Computed values

Zr2Ir3Al2 [R-3m], on the lattice of Zr2Ir3In2 / r2SCAN / lowest optical phonon at the zone centre (negative if imaginary) 70.52 cm⁻¹
MgNb2B6 [P6/mmm] / HSEsol / bulk modulus 268 GPa
YWO4 [Cmmm], (001) biaxial strain, ε = -1% / LAK / density of states within about 0.2 eV of the Fermi level 0.405 states/eV per atom
ordered KCuS0.5Se0.5 [Amm2] / MACE-MPA-0+D3(BJ) (machine-learned potential) / shear modulus (Hill average) 8.70 GPa / Young's modulus (Hill average) 23.06 GPa / Poisson's ratio (Hill average) 0.326 / longitudinal speed of sound in a polycrystal 3.239 km/s / transverse speed of sound in a polycrystal 1.647 km/s / elastic Debye temperature 182.5 K
CaAuF5 [P-1] / HSE06 / computed smallest direct gap 4.619 eV
CsHF [C2/m], +1.5% strain applied along the [100] axis / CAM-B3LYP / computed smallest direct gap 10.40 eV
1T-PtTe2 / r2SCAN (remark: doubtful) / lattice constant c 5.517 Å; vs experimental value: a = 4.025, c = 5.224 Å (trigonal 1T (CdI2 type), single crystal, X-ray diffraction)
orthorhombic LaScO3 [Pnma], +1.2% uniaxial strain along [010] / r2SCAN / static dielectric constant 30.8; vs experimental value: unstrained LaScO3 (Pnma): static permittivity 30 (298 K)